Calculated properties

BiLaOSe2 (P4/nmm, no. 129) by DFT-LDA => cell volume per atom 23.8 A^3/atom
Bi2InSbTe6, freestanding sheet, biaxial strain ε∥ = +1% by rSCAN (remark: doubtful) => E_vac − E_VBM 5.43 eV
SSeSn (P21/m, no. 11), ε_biax = +1.6% in the (100) plane, all other strains zero by DFT-LDA => calculated bandgap energy 0.54 eV [observed: SSeSn (alloy, P-3m1): band gap 1.59 eV (nanostructure, diffuse reflectance)]
GaIn3Se2Te2 (P3m1, no. 156) by SevenNet-l3i5+D3(BJ) (machine-learned potential) (remark: without LO-TO splitting) => highest-frequency Γ mode without LO–TO splitting 240 cm⁻¹